Calculated properties

Task: estimate the r²SCAN+rVV10 result for A15 Mo3Al (space group Pm-3n, cubic).
Answer: formation energy per atom -0.25 eV per atom

Task: estimate the PBE0 result for AlAs.
Answer: formation energy per atom -0.63 eV per atom
In experiments on it, the formation enthalpy is -27 kcal/mol, or -0.585 eV/atom.

Task: estimate the AM05 result for D03 Fe3Ga.
Answer: formation energy per atom -0.10 eV per atom

Task: estimate the hybrid DFT (HSE06) result for ZnSnSb2 (space group I-42d).
Answer: formation energy per atom -0.12 eV per atom

Task: estimate the LAK result for C15 SmRh2.
Answer: formation energy per atom -0.70 eV per atom
In the lab, it shows a formation enthalpy of -0.6789 eV/atom (direct synthesis calorimetry at 1273 K).

Task: estimate the B3LYP result for Tl4Ta2S11 (space group P-1, triclinic).
Answer: formation energy per atom -0.71 eV per atom

Task: estimate the revTPSS result for Ta4AlC3 (space group P63/mmc, hexagonal).
Answer: formation energy per atom -0.59 eV per atom

Q: What does DFT (r2SCAN) give for Nd3Ni13B2 (space group P6/mmm, hexagonal)?
A: The formation energy per atom is -0.35 eV per atom.

Task: estimate the PBE+D3 result for Ta3N5 (space group Cmcm, orthorhombic).
Answer: formation energy per atom -1.07 eV per atom
In experiments on Ta3N5 (Cmcm), the formation enthalpy is -849.8 kJ/mol (powder, high-temperature oxide melt drop solution calorimetry).

Task: estimate the revPBE+D3 result for Pb2V2O5(SeO3)2 (space group P-1, triclinic) (remark: D3 may have made this false).
Answer: formation energy per atom -1.48 eV per atom

Task: estimate the vdW-DF-cx result for ThMn12-type TiBe12.
Answer: formation energy per atom -0.14 eV per atom

Q: What does DFT (r2SCAN) give for UN (space group Fm-3m, cubic)?
A: The formation energy per atom is -1.52 eV per atom.
When it is measured, the formation enthalpy is -290.4 kJ/mol (298.15 K, fluorine bomb calorimetry).